DFT results

According to mBJ, Al1 Au1 Se2 (space group P6_3/mmc) has a hole mass (harmonic mean over directions) of 0.588 m_e.
At the PBEsol level, Ge7 Si1 (space group Cm) shows a volume of 22.4 Å³ per atom.
At the revPBE+D3(BJ) level, Sn2GeSi3N8 (space group Pm) (remark: doubtful) shows a hole mass (harmonic mean over directions) of 1.537 m_e.
At the PBE level, thiospinel CuCr4FeS8 shows a density of states within about 0.4 eV of the Fermi level of 0.325 states/eV per atom, a spin polarisation near the Fermi level of 78.26 % and a largest spin moment on one atom of 3.176 μB. Experiment gives it an ordered moment of 3.06 μB (powder, for Fe, neutron diffraction).
At the PBEsol level, Al2 Bi1 La1 O6 (space group I-42m) shows an electron effective mass of 0.29 electron masses.
At the PET-OMat-S (machine-learned potential) level, Cd5 S4 Se1 (space group Cm) shows a lowest optical phonon at the zone centre (negative if imaginary) of 41.49 cm⁻¹.
According to r2SCAN+rVV10, 2H-molybdenum ditelluride (+2.4% axial strain in the [1-100] direction) (remark: doubtful) has an electron effective mass of 0.55 electron masses.
At the SevenNet-0 (machine-learned potential) level, Ga3PAs2 (space group Imm2) shows a volume of 22.7 Å³ per atom.
According to PET-MAD-S 1.6 (machine-learned potential), FeB-type TiSi (space group Pnma) (+2.25% biaxial strain in the (001) plane, other dimensions held) has an energy relative to the unstrained cell of 15.07 meV/atom and a mean in-plane stress, positive in tension of 6.945 GPa.
At the HSE06 level, rock-salt tin telluride (+1% (110) biaxial strain) shows a theoretical band gap of 0.00 eV. Experimentally, unstrained SnTe (Fm-3m) has a band gap of 0.2 eV.
At the MACE-MPA-0+D3(BJ) (machine-learned potential) level, Sr2HfTiO6 (space group P4/mmm) shows a volume of 13.0 Å³ per atom.
At the r2SCAN level, C1 Ge3 Si2 Sn2 (space group Cm) (+3% (100) biaxial strain) shows a density of states within about 0.2 eV of the Fermi level of 0.169 states/eV per atom.